When AgSrSF [P4/nmm] is calculated with DFT-r2SCAN, the shear elastic modulus is 32 GPa and the elastic modulus (E) is 82 GPa.
When tetragonal GaPt2SiU [No. 129] is calculated with DFT-r2SCAN, the max. atomic moment is 2.52 μ_B, the magnetisation μ_0M is 0.00 T, the unsigned degree of spin polarisation at E_F is 0.0 % and the lowest energy among non-FM spin configurations, referenced to FM is -94 meV per magnetic atom.
We ran r²SCAN+rVV10 on LiInBr2 [I4/mcm] and found that its ρ_calc is 4.44 g/cm³, its decomposition energy (negative if stable) is 36 meV/atom and its cohesive energy is 3.01 eV per atom.
We ran DFT-r2SCAN on tetragonal Cr2N5V2 [No. 139] and found that its max. atomic moment is 2.15 μ_B, its magnetisation μ_0M is 0.12 T, its unsigned degree of spin polarisation at E_F is 34 % and its lowest energy among non-FM spin configurations, referenced to FM is -68 meV per magnetic atom.
We ran DFT-r2SCAN on monoclinic AsNiZr2 [No. 11] and found that its formation energy from the elements is -0.8 eV per atom.
When orthorhombic Au2GdPd2 [No. 65] is calculated with DFT-r2SCAN, the calculated bandgap energy is 0.0 eV.
We ran G₀W₀@r²SCAN on Li3VO4 [P63mc] (start: r²SCAN) and found that its minimum over k of E_c(k) − E_v(k) in r2SCAN-based G0W0 is 7.03 eV and its lowest direct bandgap relative to the fundamental bandgap (one-shot GW from r2SCAN) is 0.00 eV. When Li3VO4 (Pmn21) is measured, the optical gap is 3.87 eV (single crystal, UV-visible transmission edge).
We ran DFT-HSE06 on tetragonal Cr2MoO6 [No. 136] and found that its formation energy from the elements is -2.1 eV per atom.
When Na2BeC4 [I-42d] is calculated with DFT-PBEsol, the ρ_calc is 1.45 g/cm³.
We ran DFT-HSE06 on monoclinic Cu2Se3TeY2 [No. 8] and found that its V/N is 25 Å^3/atom.
When tetragonal O2V [No. 129] is calculated with DFT-r2SCAN, the max. atomic moment is 0.66 μ_B, the magnetisation μ_0M is 0.00 T and the lowest energy among non-FM spin configurations, referenced to FM is -43.1 meV per magnetic atom.
When trigonal CaF6FeMg [No. 149] is calculated with DFT-r2SCAN (remark: the magnetic order is undecided), the max. atomic moment is 3.43 μ_B, the magnetisation μ_0M is 0.40 T and the lowest energy among non-FM spin configurations, referenced to FM is 0.0 meV per magnetic atom.
When monoclinic Mn2O5P [No. 15] is calculated with r²SCAN+U, the V/N is 12 Å^3/atom.
We ran DFT-r2SCAN on monoclinic AuO4P [No. 15] and found that its magnetization M is 0.0 μ_B/atom.
When orthorhombic BaO6SrZr2 [No. 26] is calculated with DFT-r2SCAN, the V/N is 14 Å^3/atom.
When RbAuS [Cmcm] is calculated with HSEsol, the magnetization M is 0.0 μ_B/atom.
We ran DFT-PBE on rhombohedral AsLuO3 [No. 148] and found that its formation energy from the elements is -2.3 eV per atom.
When hexagonal Ge2Mn3Sb [No. 194] is calculated with DFT-r2SCAN, the V/N is 18 Å^3/atom.
We ran DFT-r2SCAN on orthorhombic AsCu2Te [No. 25] and found that its magnetization M is 0.0 μ_B/atom.
We ran r²SCANh on trigonal Mn4O9Ta2 [No. 165] and found that its r²SCANh bandgap E_g is 3.69 eV and its minimum direct gap minus fundamental gap from r2SCANh is 0.00 eV. In the lab, Mn4O9Ta2 (P-3c1) shows a band gap of 3.5 eV (powder, UV-vis diffuse reflectance).
We ran DFT-PBE on Hf9Os8Pd2 [I4/mmm] and found that its V/N is 17 Å^3/atom.
When CoSbAs [P21/c] is calculated with DFT-r2SCAN, the calculated bandgap energy is 0.1 eV.
When orthorhombic Re2ScSi2 [No. 59] is calculated with DFT-r2SCAN, the calculated bandgap energy is 0.0 eV.
We ran DFT-HSE06 on orthorhombic Li3NbS4 [No. 31] and found that its calculated bandgap energy is 2.0 eV.